DFT results

trigonal YScAl$_{2}$O$_{6}$ (P$\bar{3}$m1), -0.5% biaxial strain in the (10-10) plane by PET-OMat-S (machine-learned potential) -> volume per atom 11.2 Å^3/atom
monoclinic CdMnTe$_{2}$ (Cm), +1.5% uniaxial strain along [100] by PBEsol -> volume per atom 31.6 Å^3/atom
hexagonal HfMn$_{6}$Sn$_{6}$ (P6/mmm), spins alternating (0001) planes by PBE -> volume per atom 17.5 Å^3/atom
tetragonal Sr$_{2}$HfZrO$_{6}$ (P4/m) by PBEsol -> volume per atom 13.6 Å^3/atom
CaFe2S4 (I41/amd), at 6 GPa by PBE -> volume per atom 16.4 Å^3/atom
trigonal ScBiAl$_{2}$O$_{6}$ (P$\bar{3}$m1) by MACE-MPA-0 (machine-learned potential) -> volume per atom 11.8 Å^3/atom
In3B5N8 (P3m1) by PBE+D3(BJ) -> volume per atom 11.4 Å^3/atom
tetragonal RbPbI$_{2}$Br (P4/mmm), at 1.5 GPa by PBEsol -> volume per atom 42.7 Å^3/atom
trigonal ordered GaP$_{0.5}$As$_{0.5}$ (P3m1) by PBEsol -> volume per atom 21.3 Å^3/atom
tetragonal Hf$_{4}$Sn$_{2}$SiGeO$_{16}$ (P$\bar{4}$m2) by PBEsol -> volume per atom 12.1 Å^3/atom
monoclinic In$_{2}$Ge$_{2}$O$_{7}$, -1.5% biaxial strain in the (001) plane by PET-OMat-S (machine-learned potential) -> volume per atom 13.3 Å^3/atom [observed: unstrained In2Ge2O7 (C2/m): volume = 12.54 Å³/atom (diffraction)]
CoNi3Si8 (Pmmm), -0.75% biaxial strain in the (001) plane by PET-OMat-S (machine-learned potential) -> volume per atom 13.0 Å^3/atom
Ta3NbRu4 (I4/mmm), at 12 GPa by PBE -> volume per atom 15.3 Å^3/atom
WPdSi (Pnma) by MACE-MPA-0 (machine-learned potential) -> volume per atom 13.9 Å^3/atom
orthorhombic Au$_{4}$CoIn$_{2}$Sn (Pmm2) by PET-OMat-S (machine-learned potential) -> volume per atom 20.4 Å^3/atom
orthorhombic Pb$_{3}$HfNb$_{2}$O$_{9}$ (Cmmm) by PBE -> volume per atom 14.0 Å^3/atom
Li3CuB4C4 (No. 10), under uniaxial strain of +3% in the [001] direction by PBE -> volume per atom 8.2 Å^3/atom
cubic CoTi$_{2}$O$_{4}$ (Fd$\bar{3}$m) by PBEsol (remark: doubtful) -> volume per atom 10.5 Å^3/atom
monoclinic RhCu$_{2}$Al$_{6}$ (C2/m), at 5 GPa by PET-OMat-S (machine-learned potential) -> volume per atom 15.8 Å^3/atom
rhombohedral KIF$_{2}$ (R$\bar{3}$m) by SevenNet-0 (machine-learned potential) -> volume per atom 24.3 Å^3/atom
InScS3 (P63/mmc) by PBE -> volume per atom 23.5 Å^3/atom
monoclinic NiAs$_{2}$ (C2/c) by PET-OMAD-S (machine-learned potential) -> volume per atom 17.1 Å^3/atom [observed: NiAs2 (Pnnm): volume = 16.29 Å³/atom (diffraction)]
trigonal ordered Sn$_{0.625}$Si$_{0.375}$ (P3m1), at 2 GPa by PBE -> volume per atom 25.9 Å^3/atom
rhombohedral GaAlNAs (R3m) by MS2 -> volume per atom 16.6 Å^3/atom